DFT results

Cu$_{7}$Dy$_{10}$Gd$_{3}$Rh$_{4}$ (space group No. 160) was studied in PBE+U, where its volume equals 23 Å³ per atom.
Within GFN1-xTB (tight binding), AlB$_{3}$N$_{4}$ (space group No. 44) (at 6 gigapascals) is found to have a volume of 9 Å³ per atom.
ordered GaTe$_{0.5}$S$_{0.5}$ (space group No. 166) (-0.5% (10-10) biaxial strain) was studied in PET-OMat-S (machine-learned potential), where its volume equals 22 Å³ per atom.
Within DFT (PBEsol), Al$_{3}$As$_{2}$P (space group No. 156) (+0.5% (0001) biaxial strain) is found to have a volume of 22 Å³ per atom.
Experimentally, AlNi (Pm-3m) has a volume of 11.96 Å³/atom (diffraction). Within EAM (force field), AlNi (space group No. 38) (initial symmetry Pm) is found to have a volume of 14 Å³ per atom.
Within DFT (PBE), SnPb2SiGe4 (space group Amm2) (-0.75% biaxial strain in the (010) plane) is found to have a volume of 29 Å³ per atom.
Within PET-MAD-S 1.6 (machine-learned potential), AgCl$_{2}$Na (space group No. 164) (-1.5% (0001) biaxial strain) is found to have a volume of 22 Å³ per atom.
InPbSi (space group No. 194) (at 1 gigapascals) was studied in DFT (PBE), where its volume equals 25 Å³ per atom.
Within MACE-MPA-0 (machine-learned potential), NiPdPt$_{2}$Si$_{4}$ (space group No. 6) (+1% (100) biaxial strain) is found to have a volume of 15 Å³ per atom.
Measurements on AgZr2 (I4/mmm) find a volume of 21.08 Å³/atom (diffraction). Within MEAM (force field), AgZr$_{2}$ (space group No. 139) is found to have a volume of 21 Å³ per atom.
Si$_{2}$Ta$_{2}$TiZr (space group No. 38) (at 3 gigapascals) was studied in PET-MAD-S 1.6 (machine-learned potential), where its volume equals 16 Å³ per atom.
Measurements on unstrained Mn2Ta (P63/mmc) find a volume of 13.26 Å³/atom (diffraction). C14 Mn$_{2}$Ta (+0.8% (0001) biaxial strain) was studied in DFT (PBEsol), where its volume equals 13 Å³ per atom.